| formula | space group | functional | remark | result | expt. |
|---|---|---|---|---|---|
| K5 Mo2 S10 Sc3 | C2/m | r2SCAN+rVV10 | - | largest site-resolved magnetic moment 1.43 Bohr magnetons; μ_0M_s 0.00 T; energy of the lowest non-ferromagnetic order relative to the ferromagnetic state -153 meV per magnetic atom | - |
| Hg1 Pb3 S4 | Amm2 | r2SCAN | - | calculated VBM–CBM gap 0.87 eV | - |
| Cs1 F4 H4 I1 | I-4 | PBE | - | ΔEf -1.58 eV/atom | - |
| Ti3Cu | Pm-3m | PBE | - | bulk elastic modulus 117 GPa | - |
| Cl1 Fe1 H1 O1 | Cmc21 | r2SCAN | - | average volume per atom 13.1 Å³/atom | - |
| Al1 Be1 Mn2 | Fm-3m | r2SCAN | - | density ρ 4.88 g cm⁻³; energy above the lowest-energy combination of other phases 119 meV per atom; cohesive energy 3.60 eV/atom; total density of states (TDOS) at EF 0.46 per eV per atom | - |
| S4 Tl2 Zn1 | Fd-3m | HSE06+D3 | - | ΔEf -0.32 eV/atom | - |
| K3 Ni1 O4 | P-1 | r2SCAN+U | - | ΔEf -1.20 eV/atom | - |
| ordered Cd0.5Zn0.5Te | R3m | HSE06 | - | calculated VBM–CBM gap 1.69 eV | - |
| Au1 Mg2 | Pnma | PBE | - | net spin moment 0.00 μ_B/atom | - |
| CaO2 | P63/mmc | optB86b-vdW | - | net spin moment 0.00 μ_B/atom | - |
| AgHfF6 | C2/m | r2SCAN | - | ΔEf -2.97 eV/atom | - |
| TiNiSi-type MnNiSi | - | PBE | - | calculated VBM–CBM gap 0.00 eV | - |
| Mg3BN3 | P63/mmc | r2SCAN | - | ΔEf -1.04 eV/atom | - |
| As3 P1 S4 Te1 | P-1 | r2SCAN+D4 | - | average volume per atom 26.9 Å³/atom | - |
| Li7Si2O6(AsO4) | Pmn21 | r2SCAN | - | net spin moment 0.00 μ_B/atom | - |
| ordered AgCd0.5Zn0.5 | Fm-3m | r2SCAN | - | density ρ 9.50 g cm⁻³; energy above the lowest-energy combination of other phases 42 meV per atom; cohesive energy 2.09 eV/atom; total density of states (TDOS) at EF 0.25 per eV per atom | - |
| TlCaI3 | R3c | PBE | - | net spin moment 0.00 μ_B/atom | - |
| monoclinic Cd3TeO6 | - | HSE06 | - | calculated direct band gap 2.44 eV | - |
| Ag1 O4 Tc1 | I-42m | r2SCAN+rVV10 | - | density ρ 5.14 g cm⁻³; energy above the lowest-energy combination of other phases 59 meV per atom; cohesive energy 4.72 eV/atom | - |
| MgH2 | Fd-3m | HSE06 | - | ΔEf -0.16 eV/atom | MgH2 (P42/mnm): formation enthalpy -76.1 kJ/mol |
| Hf1 Na1 O4 Sc1 | Cmc21 | r2SCAN | - | average volume per atom 12.1 Å³/atom | - |
| NbCI | Pmmn | r2SCAN+rVV10 | - | average volume per atom 23.0 Å³/atom | - |
| V2WI12 | P-31m | r2SCAN+rVV10 | - | average volume per atom 35.6 Å³/atom | - |
| ordered NiSe0.5S2.5 | P21 | PBE | - | density ρ 3.01 g cm⁻³; energy above the lowest-energy combination of other phases 39 meV per atom; cohesive energy 3.61 eV/atom | - |
| HfRhBi | F-43m | r2SCAN+rVV10 | - | net spin moment 0.00 μ_B/atom | - |
| CsGdSe2 | R-3m | PBE | - | largest site-resolved magnetic moment 6.91 Bohr magnetons; μ_0M_s 0.00 T; energy of the lowest non-ferromagnetic order relative to the ferromagnetic state -4 meV per magnetic atom | - |
| Ag1 In1 S2 | R32 | PBE | - | net spin moment 0.00 μ_B/atom | - |
| Li2SiF6 | P-31m | r2SCAN | - | ΔEf -3.35 eV/atom | Li2SiF6 (P321): formation enthalpy -2880 kJ/mol, or -3.317 eV/atom (298.15 K) |
| I8 Na6 Ti1 | Fm-3m | r2SCAN | the magnetic order is undecided | largest site-resolved magnetic moment 1.71 Bohr magnetons; μ_0M_s 0.04 T; energy of the lowest non-ferromagnetic order relative to the ferromagnetic state 0.0 meV per magnetic atom | - |
| Mg3O(BO3)Br | R3m | PBE | - | net spin moment 0.00 μ_B/atom | - |
| Nb2I7 | C2 | r2SCAN+rVV10 | - | net spin moment 0.00 μ_B/atom | - |